Simulation summary

| Crystal | Space group | System | Functional | Result | measured |
|---|---|---|---|---|---|
| Al2Ni | Fm-3m, no. 225 | - | hybrid DFT (HSE06) | density of states within about 0.4 eV of the Fermi level 0.336 states/eV per atom | - |
| FeCl2 | - | sheet | rev-vdW-DF2 | formation energy -0.79 eV per atom | - |
| Se4WZr | R3m, no. 160 | m/n superlattice, m = 1, n = 1 | optB88-vdW | volume 23.4 Å³ per atom | - |
| Cu4InLi | F-43m, no. 216 | - | DFT (PBEsol) | computed band gap 0.00 eV | - |
| ZnCN2 (zinc cyanamide) | R-3m, no. 166 | - | DFT (r2SCAN) | computed band gap 2.51 eV | ZnCN2 (I-42d): band gap = 4.32 eV (indirect gap) |
| AlCr2Mn3 | P4/mmm, no. 123 | - | hybrid DFT (HSE06) | density of states within about 0.4 eV of the Fermi level 0.258 states/eV per atom | - |
| Re2AlGaSi2 | P4mm | 1 + 1 superlattice | r2SCAN-L | volume 13.6 Å³ per atom | - |
| HfGeO4 | I41/a | - | DFT (r2SCAN) | volume 10.3 Å³ per atom | volume = 10.34 Å³/atom (diffraction) |